MnAgCuAl (F-43m), -2% biaxial strain in the (001) plane | DFT-PBEsol | magnetic moment 0.90 μB per atom
Hf2 O8 Ti1 V1 (Pmm2), at 1.5 gigapascals | DFT (r2SCAN) | magnetic moment 0.08 μB per atom
Cr2Se2ClI (Pmm2), +3% biaxial strain in the (001) plane, other dimensions held | LDA+U | magnetic moment 1.01 μB per atom
In2 Pu1 (Cmmm), (100) in-plane biaxial strain of +0.75% | TASK (remark: not the ground state) | magnetic moment 0.00 μB per atom
Mn3Cu3Se8 (R-3m), spins up-up-down | DFT-PBEsol | magnetic moment 0.16 μB per atom
Al2 Fe9 Ga1 (P-3m1) | HISS | magnetic moment 2.08 μB per atom
Cl6 Mn2 Pb1 (P-31m), ε_[0001] = +2%, uniaxial | DFT (r2SCAN) | magnetic moment 1.11 μB per atom
Au3 Co2 Cu5 Fe2 (Cm), (001)-plane biaxial strain: -1.5%, cell clamped out of plane | DFT-PBEsol | magnetic moment 0.73 μB per atom
Cr1 Cu1 Pd6 (P4/mmm) | optB88-vdW (remark: not the ground state) | magnetic moment 0.35 μB per atom
Hf2 S2 Se4 V1 (P-3m1), ε_[0001] = -1.6%, uniaxial | HSE06+D3(BJ) | magnetic moment 0.11 μB per atom
Hf1 O8 Ta2 V1 (C222), at 9 gigapascals | DFT-PBEsol | magnetic moment 0.21 μB per atom
Fe1 Ir1 Mo1 Pb1 (R3m) | optB88-vdW | magnetic moment 0.00 μB per atom
D019 Fe3Ga (P63/mmc), (0001) in-plane biaxial strain of -3% | DFT (r2SCAN) | magnetic moment 1.77 μB per atom
Br1 Cl5 Cs2 Ru1 (I4mm), ε_[100] = +1.5%, uniaxial | DFT (r2SCAN) | magnetic moment 0.22 μB per atom
Co2AgCu2In (P3m1) | DFT (r2SCAN) | magnetic moment 0.50 μB per atom
TiMo3S2Se4Te2 (P3m1) | r2SCAN+rVV10 | magnetic moment 0.10 μB per atom
Cu2 Si2 U1 (P4/nmm), (100) in-plane biaxial strain of +3% | optB88-vdW | magnetic moment 0.45 μB per atom; vs experimental value: Cu2 Si2 U1 (I4/mmm): net moment 0.35 μB/atom (at 2 K, by magnetisation measurements, on a single crystal)
Fe1 Ru1 Zn4 (Pmmm) | optB88-vdW | magnetic moment 0.33 μB per atom
Co4 In1 Ni1 (P-6m2) | r2SCAN+rVV10 | magnetic moment 1.36 μB per atom
stibivanite-2M (Sb2VO5), (001)-layered antiferromagnetic order | DFT (r2SCAN) | magnetic moment 0.00 μB per atom
Ca1 Co8 Sn4 Sr1 (I422) | TPSS | magnetic moment 0.82 μB per atom
Ag2 Au1 Co1 In2 (P3m1) | DFT-PBEsol | magnetic moment 0.16 μB per atom
Li3 Np1 Se4 (Fmmm) | DFT-PBEsol | magnetic moment 0.25 μB per atom
C1 Cr1 Hf1 N1 (I-4m2) | DFT-PBEsol (remark: doubtful: it relaxed to a cell whose proportions differ from the given one's by over 8%) | magnetic moment 0.55 μB per atom